{"formula": "Nb2ZrPb3O9", "sg": "#65", "case": "(001) in-plane biaxial strain of +2.4%", "xc": "PET-OMat-S (machine-learned potential)", "strain energy [meV atom⁻¹]": 15.68, "avg. in-plane stress (+ = tension) [GPa]": 7.003}
{"formula": "Co2NiSi6", "sg": "I4/mmm", "case": "+2% uniaxial strain along [110]", "xc": "GFN1-xTB (tight binding)", "strain energy [meV atom⁻¹]": 0.456, "axial stress under uniaxial loading (tensile positive) [GPa]": 0.741}
{"formula": "SiGe", "sg": "#146", "xc": "Tersoff (force field)", "remark": "doubtful: it relaxed to a cell whose proportions differ from the given one's by over 8%", "incompressibility [GPa]": 89}
{"formula": "WNbSTe3", "sg": "#156", "xc": "vdW-DF-cx", "volume [Å^3/atom]": 23.8}
{"formula": "delafossite AgAlO2", "sg": "R-3m", "xc": "GGA-PBE", "c33 [GPa]": 442.1, "c44 [GPa]": 20.51, "νH": 0.325}
{"formula": "InGaP2", "sg": "P3m1", "xc": "GW (G0W0@PBE)", "calculated Eg [eV]": 1.39, "lab value": "Ga0.5In0.5P (alloy, F-43m): band gap 1.9 eV (298 K, direct, random alloy (disordered Ga/In))"}
{"formula": "SiC", "sg": "#25", "case": "(010) in-plane biaxial strain of +1.2%", "xc": "GGA-PBE", "volume [Å^3/atom]": 10.9, "lab value": "unstrained SiC (R3m): volume 10.36 Å³/atom (diffraction)"}
{"formula": "Hf3TaSe2Te6", "sg": "#156", "xc": "rev-vdW-DF2", "volume [Å^3/atom]": 28.0}
{"formula": "SnSiO4", "sg": "P-421m", "xc": "GGA-PBEsol", "E_form [eV per atom]": -2.22}
{"formula": "HfTiSn2S8", "sg": "C2/m", "case": "+3% shear strain between [100] and [010]", "xc": "GGA-PBE", "remark": "doubtful: the gap is so narrow that the bands may be crossed or inverted", "calculated minimum direct band gap [eV]": 0.111}
{"formula": "AgKCl2", "sg": "#164", "xc": "PW91", "θD from the mean sound velocity [K]": 157.2}
{"formula": "Hg4CdTe5", "sg": "#119", "xc": "Stillinger-Weber (force field)", "G_Hill [GPa]": 15.44, "E_VRH [GPa]": 41.31, "c11 [GPa]": 65.03, "c12 [GPa]": 27.51, "c13 [GPa]": 34.60, "c33 [GPa]": 57.85, "lab value": "Hg0.8Cd0.2Te (alloy, F-43m): Young's modulus 48.1 GPa (single crystal, (111) face, Bridgman-grown)"}
{"formula": "NbZrN2", "sg": "#123", "case": "(001) in-plane biaxial strain of +3.6%", "xc": "r²SCAN", "calculated Eg [eV]": 0.00}
{"formula": "Co2Mn", "sg": "#164", "xc": "GGA-PBEsol", "volume [Å^3/atom]": 10.1}
{"formula": "MgGeN2", "sg": "#160", "xc": "GGA-PBE", "frequency of the lowest Γ-point optical mode (negative values denote imaginary frequencies) [cm-1]": 150.4}
{"formula": "Al2CoFe", "sg": "#26", "xc": "SevenNet-0 (machine-learned potential)", "volume [Å^3/atom]": 12.1}